Crystal & Symmetry & Functional & Remark & Result & measured \\
\hline
FeF$_3$ & P6/mmm & r2SCAN+U & - & largest atomic moment 4.09 μB; magnetisation 0.00 T; lead of parallel spins over the best other order -124 meV per magnetic atom & ordered moment 4.07 μB (hexagonal tungsten bronze, for Fe, neutron diffraction); FeF3 (R-3c): saturation magnetisation 0.004 T (300 K, weak ferromagnetic moment) \\
Mg2CoH5 & I4/mmm & r2SCAN & - & largest atomic moment 0.56 μB; magnetisation 0.00 T; size of the spin polarisation at Fermi level 0.0 %; lead of parallel spins over the best other order -8 meV per magnetic atom & - \\
BaNiSe2 & P4/nmm & r2SCAN & - & largest atomic moment 0.95 μB; magnetisation 0.00 T; size of the spin polarisation at Fermi level 0.0 %; lead of parallel spins over the best other order -50 meV per magnetic atom & - \\
RbNaFe2O4 & P21 & PBE & - & largest atomic moment 3.19 μB; magnetisation 0.00 T; lead of parallel spins over the best other order -684.6 meV per magnetic atom & - \\
Li$_2$NiF$_4$ & Imma & r2SCAN & - & largest atomic moment 1.71 μB; magnetisation 0.00 T; lead of parallel spins over the best other order -1 meV per magnetic atom & - \\
Ca2MnTeO6 & R-3 & r2SCAN+U & - & largest atomic moment 4.20 μB; magnetisation 0.00 T; lead of parallel spins over the best other order -19 meV per magnetic atom & - \\
MnAgF₃ & I4/mcm, #140 & HSE06 & - & largest atomic moment 4.23 μB; magnetisation 0.00 T; lead of parallel spins over the best other order -28 meV per magnetic atom & - \\
MnSiO$_3$ & P2$_1$/c & r2SCAN+U+rVV10 & - & largest atomic moment 4.21 μB; magnetisation 0.00 T; lead of parallel spins over the best other order -16 meV per magnetic atom & - \\
RbNa$_2$Mn$_3$P$_3$ & P4/nmm & r2SCAN & - & largest atomic moment 3.79 μB; magnetisation 0.00 T; size of the spin polarisation at Fermi level 0.0 %; lead of parallel spins over the best other order -486 meV per magnetic atom & - \\
alpha-MoCl3 & C2/m & r2SCAN+rVV10 & - & largest atomic moment 1.63 μB; magnetisation 0.00 T; lead of parallel spins over the best other order -209.1 meV per magnetic atom & - \\
LiNiRuF6 & P312 & r2SCAN+rVV10 & - & largest atomic moment 1.69 μB; magnetisation 0.37 T; lead of parallel spins over the best other order 1 meV per magnetic atom & - \\
AcAg$_3$(PO$_4$)$_3$ & Fm$\bar{3}$c & r2SCAN & - & largest atomic moment 0.41 μB; magnetisation 0.00 T; lead of parallel spins over the best other order -65 meV per magnetic atom & - \\
NiFeCrO4 & Imma & r2SCAN+U & - & largest atomic moment 3.73 μB; magnetisation 0.00 T; lead of parallel spins over the best other order -145 meV per magnetic atom & NiFeCrO4 (spinel, Fd-3m): saturation moment per atom 0.057 μB (4 K) \\
Cu$_2$(CO$_3$)Br$_2$ & C2 & HSE06 & - & largest atomic moment 0.69 μB; magnetisation 0.00 T & - \\
Rb$_2$MnO$_4$ & C2/m & r2SCAN+U & the magnetic order is undecided & largest atomic moment 0.82 μB; magnetisation 0.00 T; lead of parallel spins over the best other order -1 meV per magnetic atom & - \\
LiFe$_2$F$_6$ & P1 & r2SCAN+U & - & largest atomic moment 4.05 μB; magnetisation 0.11 T; lead of parallel spins over the best other order -57 meV per magnetic atom & - \\
ThCoGe & P4/nmm & r2SCAN & - & largest atomic moment 1.17 μB; magnetisation 0.24 T; size of the spin polarisation at Fermi level 41 %; lead of parallel spins over the best other order 47 meV per magnetic atom & - \\
PbCo(TeO$_3$)$_2$ & P2$_1$ & r2SCAN+U & - & largest atomic moment 2.57 μB; magnetisation 0.00 T; lead of parallel spins over the best other order -5.7 meV per magnetic atom & - \\
(H$_3$O)CoBr$_3$ & R3c & r2SCAN & - & largest atomic moment 2.54 μB; magnetisation 0.00 T; lead of parallel spins over the best other order -96 meV per magnetic atom & - \\
YCd & Cmcm & r2SCAN & - & largest atomic moment 0.17 μB; magnetisation 0.08 T; size of the spin polarisation at Fermi level 35 %; lead of parallel spins over the best other order 18 meV per magnetic atom & - \\
KLi$_2$MnF$_6$ & P$\bar{1}$ & r2SCAN+U & the magnetic order is undecided & largest atomic moment 4.25 μB; magnetisation 0.36 T; lead of parallel spins over the best other order 0.0 meV per magnetic atom & - \\
CaFeO3 & R-3c & r2SCAN+U & - & largest atomic moment 3.49 μB; magnetisation 0.87 T; size of the spin polarisation at Fermi level 100 % & CaFeO3 (Pnma): ordered moment 3.5 μB (for Fe, the larger of two Fe moments, in a spiral model, at 15 K, by neutron diffraction, on a powder) \\
RbCr$_2$SbSe$_2$ & P$\bar{6}$m2 & r2SCAN+rVV10 & - & largest atomic moment 3.20 μB; magnetisation 0.00 T; lead of parallel spins over the best other order -42 meV per magnetic atom & - \\
WOI$_3$ & P4$_2$/mnm & r2SCAN+U+rVV10 & - & largest atomic moment 0.48 μB; magnetisation 0.00 T; lead of parallel spins over the best other order -2 meV per magnetic atom & - \\
MgMnN$_2$ & Fd$\bar{3}$m & PBE & - & largest atomic moment 2.38 μB; magnetisation 0.00 T; lead of parallel spins over the best other order -55 meV per magnetic atom & - \\
EuB$_2$OF$_6$ & P1 & r2SCAN+rVV10 & the magnetic order is undecided & largest atomic moment 6.82 μB; magnetisation 0.75 T; lead of parallel spins over the best other order 0.0 meV per magnetic atom & - \\
MnCoAl$_2$ & P4/mmm & r2SCAN & - & largest atomic moment 2.90 μB; magnetisation 0.60 T; size of the spin polarisation at Fermi level 10 %; lead of parallel spins over the best other order 58 meV per magnetic atom & - \\
Rb$_2$Mn$_3$Se$_4$ & Ibam & r2SCAN+rVV10 & - & largest atomic moment 4.20 μB; magnetisation 0.00 T; lead of parallel spins over the best other order -266 meV per magnetic atom & - \\
MnNiBe & I4mm & r2SCAN & - & largest atomic moment 3.52 μB; magnetisation 0.00 T; size of the spin polarisation at Fermi level 0.0 %; lead of parallel spins over the best other order -28 meV per magnetic atom & - \\
FeSbO$_3$F & Amm2 & r2SCAN+U & - & largest atomic moment 3.42 μB; magnetisation 0.00 T; lead of parallel spins over the best other order -15.2 meV per magnetic atom & - \\
Cr$_2$GaC & P6$_3$/mmc & r2SCAN & - & largest atomic moment 1.84 μB; magnetisation 0.00 T; size of the spin polarisation at Fermi level 0.0 %; lead of parallel spins over the best other order -102 meV per magnetic atom & - \\
V$_2$O$_3$(OH) & Pm & r2SCAN+U+rVV10 & - & largest atomic moment 1.44 μB; magnetisation 0.56 T; lead of parallel spins over the best other order 16 meV per magnetic atom & - \\